DFT results

When Ni3CoFe (Cmcm) is calculated with HSE06 hybrid DFT, the density of states N(E) averaged over approximately EF ± 0.2 eV is 0.362 states/eV per atom, the near-EF spin polarization is -39.05 % and the largest atomic spin magnetic moment is 3.359 Bohr magnetons.

When Cr2TaS6 (P-31m) is calculated with r2SCAN meta-GGA (remark: doubtful: it includes the strain energy of another functional's geometry), the mixing enthalpy with respect to P-3m1 TaS2 and P-3m1 CrS2 is -268.0 meV atom⁻¹.

We ran HSE06 hybrid DFT on the CoAsO4(110) surface (Imma) (8.0 Å film) and found that its E_vac − E_CBM is 4.2 eV.

When the (001) surface of LaFeSi2 (Cmcm) (6.0 Å film) is calculated with HSE12s (remark: doubtful: it includes the strain energy of another functional's geometry), the γ_surf is 0.2 J m⁻².

We ran r2SCAN meta-GGA on PtTi2Zr3 (Cmmm) and found that its density of states N(E) averaged over approximately EF ± 0.4 eV is 1.108 states/eV per atom and its mixing enthalpy with respect to Cmmm Ti5Pt and Cmmm Zr5Pt is 10.60 meV atom⁻¹.

When a neutral titanium vacancy (V_{Ti}) (8-fold site) in Rh3Ti5 (P63/mcm) (32-atom cell) is calculated with optPBE-vdW, the density of states N(E) averaged over approximately EF ± 0.4 eV is 1.231 states/eV per atom.

When tellurium-site sulfur (S_{Te}) (next to 3 Ga) in Ga3InSe4Te2 (Cm) (25% S) is calculated with HSE06 hybrid DFT, the lattice parameter along the a axis is 13.23 Å, the lattice parameter b is 4.004 Å, the lattice parameter c is 11.83 Å, the average distance from the dopant site to its 3 nearest neighbors is 2.364 Å and the relative change in mean atomic volume is -3.059 %.

We ran DFT-LDA on a neutral titanium vacancy (V_{Ti}) in Ti4As3 (I-43d) (28-atom cell, As-rich) (remark: doubtful: it includes the strain energy of another functional's geometry) and found that its E_form is 0.1 eV.

When Al2WTi3C2 (P3m1) is calculated with r2SCAN+SOC (remark: doubtful: it includes the strain energy of another functional's geometry), the formation energy is -0.7 eV per atom.

We ran DFT-LDA on a film, in (001) orientation, of MoV (about 12 Å thick ({100} on the underlying cubic axes), with W for the outermost Mo) and found that its density of states N(E) averaged over approximately EF ± 0.2 eV is 1.281 states/eV per atom.

We ran r2SCAN+D3(BJ) on scandium-site tungsten (W_{Sc}) in Heusler GaCu2Sc (1 in 8) and found that its substitution energy is 2.8 eV.

We ran r2SCAN meta-GGA on MgCaLi2Cl6 (R3) and found that its lattice parameter along the a axis is 6.479 Å and its lattice parameter c is 17.86 Å.

We ran TASK on a neutral selenium vacancy (V_{Se}) (site 2 of 2) in a sheet of Zr3Se4Te2 (27-atom cell) and found that its E_vac − EF is 4.5 eV.

When a neutral chromium antisite on the manganese site (Cr_{Mn}) in Cr2MnSe4 (P-1) (28-atom cell) is calculated with r2SCANh, the calculated widest gap in the density of states around EF is 0.510 eV, the calculated highest occupied to lowest unoccupied eigenvalue gap is 0.510 eV, the total spin moment per cell is 1 Bohr magnetons and the largest atomic spin magnetic moment is 4.362 Bohr magnetons.

When Au2ScLuBa2Te6 (C2/m) is calculated with r2SCAN meta-GGA, the formation energy is -1.4 eV per atom.

We ran HSE06 hybrid DFT on the cobalt ditelluride(110) surface (C2/m) (10.0 Å film) and found that its calculated energy gap is 0.0 eV. Experiment gives bulk CoTe2 (Pnnm) a band gap of 0 eV (a metal, no gap).